Calculated properties

Task: estimate the r²SCAN-L result for Pt$_{4}$Ti$_{3}$ (I4/mmm, #139).
Answer: mean atomic volume 16.1 A^3/atom

Task: estimate the BEEF-vdW result for BiO$_{8}$SbV$_{2}$ (P2, #3) (under biaxial strain of +4.5% in the (100) plane).
Answer: mean atomic volume 19.7 A^3/atom

Task: estimate the r2SCAN meta-GGA result for Hf$_{3}$Pd$_{2}$Sb$_{6}$Ta (Fmm2, #42).
Answer: mean density of states in a window of roughly ±0.4 eV centred on E$_{F}$ 0.487 states/eV per atom, highest phonon frequency at q = 0 for the cell used in the calculation 195.2 cm⁻¹ and ΔH$_{mix}$ relative to Ta$_{2}$PdSb$_{3}$ (P$\bar{4}$m2) and Hf$_{2}$PdSb$_{3}$ (P$\bar{4}$m2) 3.262 meV/atom

Task: estimate the optB88-vdW result for Ti2PdTe3Se3 (R3).
Answer: mean atomic volume 25.8 A^3/atom

Q: What does WC give for MgAuZn2 (I4/mmm)?
A: The mean density of states in a window of roughly ±0.2 eV centred on E$_{F}$ is 0.215 states/eV per atom and the Fermi-surface average of v$_{F}$ is 10.44 10⁵ m/s.

Q: What does DFT (PBEsol) give for PtZn$_{2}$Zr (F$\bar{4}$3m, #216) (remark: without LO-TO splitting)?
A: The highest phonon wavenumber at q = 0 (without LO–TO splitting) is 210 cm⁻¹.

Task: estimate the HSE06 hybrid DFT result for CGeSi$_{6}$ (R3m, #160) ([1$\bar{1}$00] axis strained uniaxially by +0.8%).
Answer: calculated band-gap energy 0.00 eV

Task: estimate the DFT (PBEsol) result for AsB$_{3}$PSb (P3m1, #156).
Answer: mean atomic volume 14.3 A^3/atom

Task: estimate the SevenNet-l3i5 (machine-learned potential) result for CuIn3As2S2 (P-4m2).
Answer: mean atomic volume 25.5 A^3/atom

Q: What does DFT (PBEsol) give for B$_{2}$MoNb (Amm2, #38)?
A: The E$_{f}$ is -0.71 eV per atom.

Task: estimate the vdW-DF-cx result for CdMg$_{3}$O$_{4}$ (Cmmm, #65) (remark: doubtful).
Answer: m$_{h}$* (harmonic average over directions) 1.054 mₑ

Q: What does r2SCAN meta-GGA give for AlGaNi$_{2}$ (Fm$\bar{3}$m, #225)?
A: The mean atomic volume is 11.8 A^3/atom.

Task: estimate the r2SCAN meta-GGA result for TaAu (Cmcm).
Answer: mean density of states in a window of roughly ±0.2 eV centred on E$_{F}$ 0.652 states/eV per atom and Fermi-surface average of v$_{F}$ 4.816 10⁵ m/s

Q: What does DFT (PBEsol) give for AgW$_{3}$ (Cmmm, #65)?
A: The mean density of states in a window of roughly ±0.2 eV centred on E$_{F}$ is 0.611 states/eV per atom and the Fermi-surface average of v$_{F}$ is 5.413 10⁵ m/s.

Task: estimate the DFT (PBEsol) result for Al$_{5}$AsGaP$_{5}$ (Cm, #8).
Answer: longitudinal acoustic velocity (polycrystalline average) 7.076 km s⁻¹, speed of sound (shear waves, polycrystal) 3.970 km s⁻¹ and Debye temperature from elastic wave velocities 478.4 K

Task: estimate the SevenNet-0 (machine-learned potential) result for In$_{2}$O$_{6}$Sr$_{3}$ (I4/mmm, #139).
Answer: mean atomic volume 16.3 A^3/atom

Task: estimate the HISS result for C$_{4}$MoTa$_{2}$V (Pmm2, #25).
Answer: calculated band-gap energy 0.00 eV

Q: What does r2SCAN meta-GGA give for GaN$_{3}$Sc$_{2}$ (Immm, #71)?
A: The B$_{0}$ is 214 GPa.

Task: estimate the DFT-LDA result for AsNb$_{3}$Si$_{5}$ (C2, #5).
Answer: E$_{f}$ -0.59 eV per atom

Task: estimate the r²SCAN+rVV10 result for AsBaFZn (P4/nmm, #129).
Answer: calculated smallest direct gap 0.581 eV

Task: estimate the PET-OMAD-S (machine-learned potential) result for Cu$_{2}$NbSi$_{4}$Ta (P4mm, #99) (remark: without LO-TO splitting).
Answer: highest phonon wavenumber at q = 0 (without LO–TO splitting) 374 cm⁻¹

Q: What does DFT-LDA give for AuInPd$_{2}$ (P4/mmm, #123)?
A: The mean atomic volume is 15.7 A^3/atom.

Q: What does r²SCAN+rVV10 give for WPtNi2 (I-4m2)?
A: The mean density of states in a window of roughly ±0.2 eV centred on E$_{F}$ is 0.615 states/eV per atom and the Fermi-surface average of v$_{F}$ is 3.350 10⁵ m/s.

Task: estimate the DFT (PBEsol) result for AsCa$_{2}$O$_{7}$V (Cm, #8) ([100] axis strained uniaxially by +0.5%).
Answer: lowest optical phonon frequency at Γ (imaginary shown as negative) 107.0 cm⁻¹, average ε$_{∞}$ 3.402 and long-wavelength refractive index n$_{∞}$ averaged over polarisation directions 1.845

Task: estimate the DFT (PBEsol) result for CaCu$_{2}$S$_{4}$Si (I$\bar{4}$2m, #121).
Answer: mean atomic volume 19.1 A^3/atom

Q: What does r2SCAN meta-GGA give for FrYO2 (P63/mmc)?
A: The lattice parameter along the a axis is 3.576 Å, the unit cell dimension c is 13.90 Å, the crystallographic density D$_{x}$ is 7.418 g/cm^3 and the mean nearest-neighbor separation is 2.543 Å.

Q: What does HSE06 hybrid DFT give for Ag$_{2}$GeTe$_{4}$Zn (I$\bar{4}$, #82)?
A: The CBM effective mass is 0.09 mₑ.

Q: What does revTPSS give for orthorhombic B$_{2}$Os (Pmmn, #59)?
A: The mean atomic volume is 9.1 A^3/atom.
Measurements on it find a volume of 9.18 Å³/atom (diffraction).

Task: estimate the r2SCAN meta-GGA result for AlO$_{3}$Y (P2$_{1}$/m, #11) (remark: without LO-TO splitting).
Answer: highest phonon wavenumber at q = 0 (without LO–TO splitting) 784 cm⁻¹

Task: estimate the HSE06 hybrid DFT result for KMg$_{4}$Sb$_{3}$ (R$\bar{3}$m, #166) (under biaxial strain of +2% in the (0001) plane).
Answer: ε$_{zz}$ (z normal to the (0001) plane) -1.089 %

Q: What does HSE06 hybrid DFT give for Hf$_{3}$SnZn$_{2}$ (P4/mmm, #123)?
A: The E$_{f}$ is -0.15 eV per atom.

Q: What does PET-MAD-S 1.6 (machine-learned potential) give for BiSn$_{2}$Sr (P4/mmm, #123)?
A: The lowest optical phonon frequency at Γ (imaginary shown as negative) is -37.53 cm⁻¹.